Computed values

crystal	symmetry	case	theory	remark	cell volume per atom [Å^3/atom]	lab value
ordered Sn$_{0.5}$Ge$_{0.5}$Te	No. 123	ε$_{biax}$ = -1% in the (100) plane	GGA-PBEsol	-	28	-
La2CrFeO6	P4/mmm	-	SevenNet-l3i5 (machine-learned potential)	not the ground state	12	-
barium calcium zirconium oxide BaCaZr$_{2}$O$_{6}$	No. 38	-	revPBE	-	15	-
V$_{2}$CO	No. 166	under an applied pressure of 1.5 GPa	GGA-PBEsol	-	9	-
ordered SnS$_{1.75}$Se$_{0.25}$	No. 8	ε$_{biax}$ = +1.5% in the (100) plane	PBE+D3(BJ)	-	23	-
cadmium zinc tin oxide CdZnSn$_{2}$O$_{6}$	No. 146	ε$_{biax}$ = +2% in the (10-10) plane	GGA-PBEsol	-	12	-
cobalt palladium boride Co$_{3}$PdB$_{2}$	No. 42	+3% [001] uniaxial strain	PET-OMat-S (machine-learned potential)	-	10	-
titanium vanadium germanide TiVGe$_{4}$	No. 22	-	r²SCAN	-	15	-
magnesium tin cadmium sulfide MgSn$_{2}$CdS$_{4}$	No. 65	under an applied pressure of 2 GPa	PET-OMAD-S (machine-learned potential)	-	21	-
MgZnSSe	P3m1	-	PET-OMAD-S (machine-learned potential)	-	22	-
Pd$_{2}$Ru$_{3}$Ge$_{2}$Si$_{3}$	No. 65	-	r²SCAN+D3(BJ)	-	13	-
beta-FeB	Pnma	-	MACE-MPA-0 (machine-learned potential)	-	8	volume 8.23 Å³/atom (300 K, diffraction)
Ni2Ge	Pnma	-1% biaxial strain in the (100) plane	PET-MAD-S 1.6 (machine-learned potential)	-	12	-
NiAs-type CrTe	-	-	MACE-MPA-0 (machine-learned potential)	-	23	volume 21.31 Å³/atom (diffraction)
Cd$_{7}$S$_{3}$Se$_{2}$Te$_{2}$	No. 44	-	Stillinger-Weber (force field)	-	28	-
hafnium oxide HfO$_{2}$	No. 137	under an applied pressure of 15 GPa	GGA-PBE	-	10	HfO2 (P21/c) at ambient pressure: volume 11.53 Å³/atom (diffraction)
SbNbO4	Cmmm	-	GGA-PBEsol	-	13	SbNbO4 (Pna21): volume 13.47 Å³/atom (diffraction)
ordered W$_{0.5}$Mo$_{0.5}$S$_{2}$	No. 187	ε$_{biax}$ = +3% in the (0001) plane	GFN1-xTB (tight binding)	doubtful: it relaxed to a cell whose proportions differ from the given one's by over 8%	18	-
tantalum selenide Ta$_{2}$Se$_{5}$	No. 65	-	vdW-DF	-	31	-
lead hafnium oxide PbHfO$_{3}$	No. 99	-	GGA-PBE	-	14	PbHfO3 (Pbam): volume 13.97 Å³/atom (diffraction)
scandium yttrium aluminum oxide ScYAl$_{2}$O$_{6}$	No. 123	under an applied pressure of 20 GPa	GGA-PBEsol	-	9	-
MgCuN	F-43m	-	GGA-PBE	-	11	-
HgSiAsBi	No. 160	-	LDA	-	28	-
Ba2NiWO6	Fm-3m	-	GGA-PBEsol	-	13	volume 13.12 Å³/atom (diffraction)